[DFT-HSE06] AgCoS2 (P63/mmc): optical absorption threshold at 10 per micron = 2.448 eV, power reflection coefficient at 589 nm = 36.83 %, n(589 nm) = 4.088, 589 nm extinction coefficient = 0.000, n(193 nm) = 1.826, 193 nm extinction coefficient = 2.550
[SCAN+rVV10] Sb2B2PAs3 (Cm) (remark: doubtful: it includes the strain energy of another functional's geometry): formation energy per atom = 0.12 eV per atom
[rVV10] AuSnBi (F-43m): polycrystalline longitudinal sound velocity = 2.691 km/s, transverse sound velocity v_t of the polycrystalline aggregate = 0.987 km/s, Debye temperature derived from elastic moduli = 108.9 K
[DFT-HSE06] V2WNb2 (R-3m, #166): elastic stiffness constant C33 = 245.4 GPa, elastic stiffness constant C44 = 66.48 GPa, VRH Poisson's ratio = 0.389, polycrystalline longitudinal sound velocity = 5.248 km/s, transverse sound velocity v_t of the polycrystalline aggregate = 2.238 km/s, Debye temperature derived from elastic moduli = 302.2 K
[DFT-r2SCAN] ordered Mg0.4Zn0.6S (I-4m2, #119): average volume per atom = 20.7 Å³/atom
[MS-PBEl] KNi2S2 (I4/mmm, #139) (remark: doubtful: it includes the strain energy of another functional's geometry): formation energy per atom = -0.50 eV per atom
[MACE-MPA-0 (machine-learned potential)] ordered Mg0.2Zn0.8Se0.4Te0.6 (R3m, #160): K_0 = 45 GPa
[DFT-r2SCAN] Hf4AgIn3 (I4/mmm, #139), (100) in-plane biaxial strain of +3%, no out-of-plane cell relaxation (remark: doubtful): total energy per atom referenced to zero strain = 26.62 meV atom⁻¹
[DFT-PBEsol] YTaN2O (Pmc21): calculated band gap = 2.37 eV; vs expt.: YTaN2O (alloy, Pnma): band gap = 2.1 eV (diffuse reflectance)
[DFT-r2SCAN] Sn6CuTe2 (P-62m, #189): average volume per atom = 27.5 Å³/atom
[DFT-PBEsol] BaLi4Sb2 (R-3m, #166): average volume per atom = 24.0 Å³/atom
[WC] Ta5Ni (C2/m, #12) (remark: doubtful: it includes the strain energy of another functional's geometry): formation energy per atom = -0.01 eV per atom
[DFT-PBEsol] Cd6Au (R-3, #148), cell parameters taken from Cd6Cu: K_0 = 71 GPa
[DFT-PBEsol] scandium oxide (Pbca, #61): reciprocal of the direction-averaged inverse hole effective mass = 1.347 mₑ
[mBJ] tetragonal TlInTe2 (I4/mcm), -2% biaxial strain in the (100) plane: calculated smallest valence-to-conduction band gap at the same k-point = 1.133 eV
[DFT-r2SCAN] SnSiO4 (P312), -3% biaxial strain in the (0001) plane: average volume per atom = 18.5 Å³/atom
[TASK] NaInGa4Se8 (P-42m), on the lattice of CuInGa4Se8: calculated smallest valence-to-conduction band gap at the same k-point = 2.088 eV
[MEAM (force field)] Ni5Cu7 (P3m1, #156), (0001) in-plane biaxial strain of +2.4%, no out-of-plane cell relaxation: total energy per atom referenced to zero strain = 14.63 meV atom⁻¹, half-trace of the in-plane stress tensor (compression negative) = 7.963 GPa
[PET-MAD-S 1.6 (machine-learned potential)] MoRu5 (Cmmm, #65), pressurized to 1.5 GPa: average volume per atom = 13.8 Å³/atom
[DFT-r2SCAN] InMn2Rh3 (P4/mmm, #123): formation energy per atom = -0.47 eV per atom
[DFT-PBEsol] La4PdPt3Si4 (P1, #1), ordered variant in Cm: average volume per atom = 21.6 Å³/atom
[MACE-MPA-0 (machine-learned potential)] Sc3PtNi2 (P4/mmm, #123) (remark: without LO-TO splitting): ω_max(Γ) = 224 cm-1
[HSEsol] FeCo4Pt6Rh (Pmm2, #25): magnetic moment = 1.25 μB/atom
[DFT-r2SCAN] MnAgCu2 (R-3m), at 5 GPa: magnetic moment = 0.00 μB/atom
[OFR2] Mg2ZnS2Se (I4mm, #107): electron band mass = 0.43 mₑ
[PET-MAD-S 1.6 (machine-learned potential)] SrAgSn (P-62m) (remark: without LO-TO splitting): ω_max(Γ) = 136 cm-1
[DFT-HSE06] MgLa2CoC (P4/mmm, #123), pressurized to 6 GPa: average volume per atom = 20.3 Å³/atom
[vdW-DF-cx] thortveitite-type indium germanate (C2/m, #12), (100) in-plane biaxial strain of -3.6%: average volume per atom = 12.8 Å³/atom; vs expt.: unstrained In2Ge2O7 (C2/m): volume = 12.73 Å³/atom (300 K, diffraction)
[MACE-MPA-0 (machine-learned potential)] WRhCoCu (F-43m, #216): average volume per atom = 13.3 Å³/atom
[DFT-r2SCAN] ZnSnAsP (I212121), +3.6% uniaxial strain along [100]: reciprocal of the direction-averaged inverse hole effective mass = 0.113 mₑ, total energy per atom referenced to zero strain = 6.680 meV atom⁻¹, uniaxial stress (tension positive) = 2.601 GPa
[DFT-PBE] Sm3MnAs2 (Pnma, #62) (remark: 4f levels left out): calculated band gap on the k-point mesh, which may exceed the true gap (0 if below 0.1 eV) = 0.00 eV
[DFT-HSE06] K2SnCl4I2 (I4/mmm): power reflection coefficient at 589 nm = 9.334 %, n(589 nm) = 1.880, 589 nm extinction coefficient = 0.000, n(193 nm) = 2.659, 193 nm extinction coefficient = 0.653